Computed values

r²SCAN gives tetragonal platinum(II) sulfide (space group P4_2/mmc, #131) ((001) biaxial strain, ε = -0.75%) a volume of 18.5 Å³ per atom. When unstrained PtS (P42/mmc) is measured, the volume is 18.36 Å³/atom (diffraction).

GGA-PBEsol gives orthorhombic indium bismuthide (space group Immm, #71) a volume of 29.0 Å³ per atom. Measurements on InBi (P4/nmm) find a volume of 29.88 Å³/atom (diffraction).

r²SCAN gives monoclinic Pd7Ga3 (space group C2/m, #12) a volume of 14.7 Å³ per atom.

r2SCAN+D3(BJ) gives monoclinic ordered Sb2S1.5Te1.5 (space group C2/m, #12) a volume of 29.1 Å³ per atom.